crystal  symmetry  case  theory  remark  result  experiment
Mg4Zn4Te7Se  Pm  -  DFT-PBE  -  formation energy -0.67 eV/atom  -
monoclinic LaAlTa2O8 (lanthanum aluminum tantalum oxide)  C2, #5  V(Ta)^{0} (6-fold site), 36-atom cell  DFT-r2SCAN  -  mean outward shift of the defect site's first shell of neighbours 0.664 Å; largest shift of a host atom 1.614 Å  -
PtTe2  P-3m1  -  rSCAN  doubtful  density of states within about 0.4 eV of the Fermi level 0.350 states/eV per atom  -
tetragonal lanthanum copper oxysulfide (LaCuOS)  P4/nmm, #129  Se(S), 1 in 8  SevenNet-0 (machine-learned potential)  -  substitution energy 0.11 eV  -
alpha-silicon nitride  -  C(N) (site 4 of 4), 1 in 16  DFT-PBEsol  doubtful: it includes the strain energy of another functional's geometry  substitution energy 4.13 eV  -
trigonal NbWCN(11-20) surface  P3m1, #156  8.7 Å film  DFT-r2SCAN  -  calculated band gap 0.00 eV  -
A15 trichromium silicide  -  Ga(Si), 1 in 8  PET-MAD-S 1.6 (machine-learned potential)  -  substitution energy 1.16 eV  -
tetragonal LaNi2P2 (lanthanum nickel phosphide)  I4/mmm, #139  -  DFT-PBE  -  formation energy -0.99 eV/atom  -
LiFeP  P4/nmm  (100) surface, 3.6 Å film  DFT-PBE  doubtful: it includes the strain energy of another functional's geometry  surface energy 1.58 J/m2  -
Sr2Pd2In  P-1  -  DFT-PBE  -  density of states within about 0.4 eV of the Fermi level 0.469 states/eV per atom  -
chalcopyrite AgGaS2  I-42d  Se substituting for S, 1 in 16  HSE06@PBE  -  calculated widest gap near the Fermi level 2.147 eV; calculated gap between filled and empty levels 2.147 eV  undoped AgGaS2 (I-42d): band gap 2.73 eV
NaCuSe  P4/nmm  neutral Se vacancy, 24-atom cell, from the pure elements  DFT (LDA)  -  formation energy 2.99 eV  -